Computed values

CuCrSe₂ (P3m1, No. 156) | r2SCAN meta-GGA | maximum local moment m_max: 2.99 Bohr magnetons | μ0M: 0.00 T | energy by which FM order is favored over the best competing order: -3 meV per magnetic atom
NbPt2 (Cmcm), no spin | DFT (PBE) | V/N: 16 Å³/atom [experiment: NbPt2 (Immm): volume = 15.60 Å³/atom (diffraction)]
MnO₂ (Fd-3m, No. 227) | DFT (PBE) | ΔHf: -1.6 eV/atom [experiment: MnO2 (phase not stated): formation enthalpy = -519.7 kJ/mol, or -1.795 eV/atom (298 K)]
Li3Sc(BO3)2 (P21/c) | r2SCAN meta-GGA | V/N: 10 Å³/atom [experiment: volume = 9.69 Å³/atom (293 K, diffraction)]
RbMn₂AlO₆ (P1, No. 1) | r²SCAN+rVV10 | ΔHf: -2.4 eV/atom
K2CrReO6 (R3) | r²SCAN+U | ΔHf: -2.1 eV/atom
TiNi₃ (R-3m, No. 166) | DFT (PBE) | V/N: 12 Å³/atom [experiment: TiNi3 (P63/mmc): volume = 11.67 Å³/atom (diffraction)]
LaAc₃Fe₄O₁₂ (Im-3, No. 204) | r²SCAN+U | maximum local moment m_max: 3.90 Bohr magnetons | μ0M: 0.00 T | energy by which FM order is favored over the best competing order: -296 meV per magnetic atom
Ba₂PbCl₆ (P-62m, No. 189) | r²SCAN+rVV10 | magnetic moment: 0.0 μB per atom
Li₃Fe₂O₅ (P-1, No. 2) | r²SCAN+U | ΔHf: -1.9 eV/atom
IrSBr₅ (P-1, No. 2) | DFT-LDA | V/N: 26 Å³/atom
GdRe4Si2 (P42/mnm) | r2SCAN meta-GGA (remark: the magnetic order is undecided) | maximum local moment m_max: 7.05 Bohr magnetons | μ0M: 0.00 T | modulus of the electron spin polarization P(EF): 0.0 % | energy by which FM order is favored over the best competing order: -1 meV per magnetic atom
Li₃VS₄ (P-43m, No. 215) | r²SCAN+rVV10 | theoretical Eg^dir: 2.41 eV
MnFeO₃ (Cc, No. 9) | r2SCAN meta-GGA | crystal density: 5.27 g/cc | formation energy ΔEcp relative to the most competing phases: 21 meV/atom | cohesive energy (E_coh): 5.14 eV/atom [experiment: MnFeO3 (bixbyite, Ia-3): density = 5.032 g/cm³ (X-ray)]
NaO₂ (Immm, No. 71) | r2SCAN meta-GGA | elastic shear modulus: 11 GPa | Young's modulus (Y): 30 GPa
AcOCl (P4/nmm, No. 129) | HSE06 hybrid DFT | V/N: 21 Å³/atom [experiment: volume = 21.31 Å³/atom (diffraction)]
K₃Pt₄Ge₂ (P-62m, No. 189) | r²SCAN+rVV10 | V/N: 26 Å³/atom
SiPN₃ (Cc, No. 9) | a fit to the RPA's screening (on r²SCAN's bands) | reciprocal screening length: 1.41 Å⁻¹
MnPdHg₈ (Pm-3m, No. 221) | r2SCAN meta-GGA | ΔHf: -0.1 eV/atom
ScCr₂Be₆ (R-3m, No. 166) | r2SCAN meta-GGA | maximum local moment m_max: 3.05 Bohr magnetons | μ0M: 0.00 T | modulus of the electron spin polarization P(EF): 0.0 %
Cs₂RbMnCl₅ (I4/mcm, No. 140) | DFT (PBE) | V/N: 36 Å³/atom
Na₃Ni₂AlO₆ (C2/m, No. 12) | r²SCAN+U | maximum local moment m_max: 0.99 Bohr magnetons | energy by which FM order is favored over the best competing order: -3 meV per magnetic atom
MgF₂·5H₂O (C2/c, No. 15) | r²SCAN+D3 | V/N: 8 Å³/atom
rock-salt SrS (Fm-3m) | HSE06 hybrid DFT | theoretical band gap: 3.5 eV [experiment: band gap = 4.3 eV (face-centred cubic)]
Li₇Ag₅Se₆ (P-4m2, No. 115) | r2SCAN meta-GGA | V/N: 19 Å³/atom
Mg₂MnMoO₆ (R3, No. 146) | r²SCAN+U+rVV10 | ΔHf: -2.4 eV/atom
PbHfF6 (Fm-3m) | r2SCAN meta-GGA | valence-band-edge weight projected onto lead s orbitals: 38 %
CaGdIn2 (P4/mmm) | r2SCAN meta-GGA | maximum local moment m_max: 7.35 Bohr magnetons | μ0M: 0.00 T | modulus of the electron spin polarization P(EF): 0.0 % | energy by which FM order is favored over the best competing order: -46 meV per magnetic atom
LiMo2F7 (C2/m) | r²SCAN+U | ΔHf: -2.8 eV/atom
Co3NiBeB3 (Pmc21) | DFT (PBEsol) | crystal density: 7.38 g/cc | DOS at EF: 0.14 per eV per atom
MnBr₂ (P-3m1, No. 164) | r²SCAN+rVV10 | maximum local moment m_max: 4.49 Bohr magnetons | μ0M: 0.00 T | energy by which FM order is favored over the best competing order: -4.5 meV per magnetic atom [experiment: ordered moment = 5 μB (trigonal, for Mn, 1.35 K)]
GeReO₄ (C2/m, No. 12) | r2SCAN meta-GGA | centre of gravity of the occupied O p-orbital PDOS: -5.48 eV